Computed values

DFT (LDA) gives Sc5Co4Ni [#123] (uniaxial [100] strain of +2.4%, laterally clamped) a net spin moment of 0.05 μB per atom.
optB88-vdW predicts that Fe2CoPtNi2 [#99] ((110) in-plane biaxial strain of -2.4%) has a net spin moment of 1.42 μB per atom.
HISS predicts that L10 NiFe [P4/mmm] (+2.4% shear strain between [001] and [100]) (remark: doubtful: it relaxed to a cell whose proportions differ from the given one's by over 8%) has a net spin moment of 2.05 μB per atom. In the lab, unstrained Fe0.5Ni0.5 (alloy, Fm-3m) shows a saturation moment per atom of 1.65 μB (magnetisation).
DFT-HSE06 gives Ba2CrSbSO5 [#107] a net spin moment of 0.30 μB per atom.